formula	space group	case	theory	volume [Å³ per atom]	measured
GaAlB₂N₄	Pm	biaxially strained by -1.5% in the (010) plane	HSE06	8.0	-
GeSe₂	P3̄m1	-	GGA-PBEsol	22.6	-
Sn₃HfO₈	Cmmm	-	r2SCAN+D3(BJ)	12.2	-
Co2Si	P-62m	-	BEEF-vdW	11.3	Co2Si (Pnma): volume 10.89 Å³/atom (diffraction)